Simulation summary

We ran MACE-MPA-0 (a learned potential that was trained on PBE), at its own relaxed structure and not DFT's on ferruccite (NaBF4) and found that its volume is 12.8 A^3/atom. Measurements on it find a volume of 12.11 Å³/atom (diffraction). When wurtzite AlN is calculated with r2SCAN+rVV10, the elastic modulus C33 is 384 GPa, the elastic modulus C44 is 123 GPa and the elastic modulus C66 is 134 GPa. Experimentally, AlN (P63mc) has a C33 of 390 GPa (wurtzite, 300 K), a C44 of 124 GPa (wurtzite) and a C66 of 135 GPa (wurtzite, 300 K, obtained as (C11-C12)/2). We ran vdW-DF-cx, Reuss's bound, as under hydrostatic pressure on BaV2O6·H2O (space group P2_12_12_1, no. 19) and found that its incompressibility is 31 GPa. When MnP-type IrSi is calculated with vdW-DF-cx, the formation energy is -0.68 eV per atom. Experimentally, it has a formation enthalpy of -129 kJ/mol, or -0.667 eV per atom. We ran revTPSS on In2Zn2S5 (space group R3m, no. 160) and found that its formation energy is -0.57 eV per atom. We ran DD-RSH-CAM with spin-orbit coupling on chalcopyrite GaCuS2 (on the r2SCAN structure) and found that its calculated E_gap is 2.76 eV. Experiment gives GaCuS2 (I-42d) a band gap of 2.38 eV (chalcopyrite, 298 K). When CdCeCsSe3 (space group Cmcm, no. 63) is calculated with r²SCAN, the volume is 33.9 A^3/atom. Experimentally, CdCeCsSe3 (Cmcm) has a volume of 32.91 Å³/atom (153 K, diffraction). We ran revPBE+D3 on Cr2HgSe4 (space group Fd-3m, no. 227) (remark: D3 may have made this false) and found that its magnetic moment is 0.86 μB/atom. In experiments on Cr2HgSe4 (Fd-3m), the saturation moment per atom is 0.806 μB (spinel). When Rh2Lu Laves phase is calculated with optB88-vdW, the magnetic moment is 0.00 μB/atom. When CdSr2Ge2OS6 (space group P-42_1m, no. 113) is calculated with GGA-PBE, the calculated direct gap Eg^dir is 2.32 eV. When it is measured, the band gap is 3.13 eV (powder, 295 K, diffuse reflectance). When Bi2Ca (space group Cmcm, no. 63) is calculated with optB86b-vdW, the volume is 30.4 A^3/atom. In the lab, it shows a volume of 30.82 Å³/atom (diffraction). We ran GGA-PBE on L12 SnPd3 and found that its volume is 16.5 A^3/atom. In the lab, it shows a volume of 15.71 Å³/atom (diffraction). We ran rev-vdW-DF2 on NbCuK2S4 (space group Fddd, no. 70) and found that its formation energy is -1.11 eV per atom. We ran vdW-DF-cx on MoNa3O4Cl (space group P4/nmm, no. 129) and found that its calculated E_gap is 4.36 eV. We ran r2SCAN+D3 on Cu3SbSe4 (space group I-42m) and found that its incompressibility is 69 GPa. We ran PBE0 on Ta (space group Im-3m, no. 229) and found that its volume is 18.1 A^3/atom. When it is measured, the volume is 18.06 Å³/atom (diffraction). We ran rVV10 on Os4LaSb12 (space group Im-3, no. 204) and found that its longitudinal sound speed is 4.18 km s⁻¹, its transverse speed of sound is 2.35 km s⁻¹ and its Debye temperature θD is 262 K. Experiment gives it a Debye temperature of 270 K (single crystal, calorimetric, relaxation calorimetry). When alpha-Cs3Sb2Cl9 (space group P321, no. 150) (on the r2SCAN+rVV10 structure) is calculated with G0W0 from r2SCAN, the calculated E_gap is 3.90 eV. Experimentally, Cs3Sb2Cl9 (P321) has an optical gap of 2.86 eV (single crystal, 295 K, UV-vis absorption edge). When TaCl3 (space group C2/m, no. 12) is calculated with r2SCAN+D3, the calculated E_gap is 0.54 eV. We ran r2SCAN+D3 on Zr2Nd2O7 (space group Fd-3m, no. 227) (remark: without LO-TO splitting) and found that its top zone-centre optical mode is 758 cm^-1. We ran BEEF-vdW, with its ensemble's spread on CeSi (space group Pnma, no. 62) and found that its formation energy is -0.67 eV per atom. We ran GGA-PBE on kamiokite (Mo3Fe2O8) and found that its formation energy is -1.64 eV per atom. When Rb4Ge(P2Se6)2 (space group Pca21) is calculated with vdW-DF2, the formation energy is -0.54 eV per atom. We ran LDA on Li3BO3 (space group P2_1/c, no. 14) and found that its low-frequency dielectric constant is 6.6. When Li3BO3 (P21/c) is measured, the static permittivity is 5 (ceramic, microwave frequency, sintered at 600 C). We ran r2SCAN-L on ZrGeTe4 (space group Cmc2_1, no. 36) and found that its formation energy is -0.58 eV per atom. When FeSi-type CrSi is calculated with RPBE, the formation energy is -0.25 eV per atom. As measured, it has a formation enthalpy of -0.325 eV/atom (298 K). When K2Si4O9 (space group P6_3/m, no. 176) is calculated with AM05, the volume is 12.2 A^3/atom. In the lab, it shows a volume of 12.00 Å³/atom (diffraction). When MnBr2 (space group P-3m1) is calculated with optB88-vdW, the formation energy is -0.83 eV per atom. Experimentally, it has a formation enthalpy of -379 kJ/mol (trigonal, 298 K). When ZnDyCsTe3 (space group Cmcm, no. 63) is calculated with LDA, the formation energy is -1.09 eV per atom. We ran HSE on ZrSi2 (space group Cmcm, no. 63) (remark: perhaps far from converged in the k-mesh) and found that its isotropic shear modulus is 106 GPa, its tensile modulus (isotropic) is 252 GPa, its Poisson coefficient ν in the isotropic approximation is 0.192, its elastic modulus C11 is 256 GPa, its elastic modulus C12 is 81.5 GPa and its elastic modulus C13 is 93.3 GPa. In experiments on it, the Young's modulus is 234.8 GPa (ceramic, 293 K, hot pressed, grain size 20-30 um) and the Poisson's ratio is 0.22. We ran revPBE on orthorhombic ZrCaO3 (space group Pnma, no. 62) and found that its isotropic shear modulus is 84.5 GPa, its tensile modulus (isotropic) is 212 GPa, its Poisson coefficient ν in the isotropic approximation is 0.252, its elastic modulus C11 is 271 GPa, its elastic modulus C12 is 78.5 GPa and its elastic modulus C13 is 98.2 GPa. Experiment gives it a Young's modulus of 180 GPa (ceramic). When ZnS2 (space group Pa-3, no. 205) is calculated with GGA-PBEsol, the volume is 17.0 A^3/atom.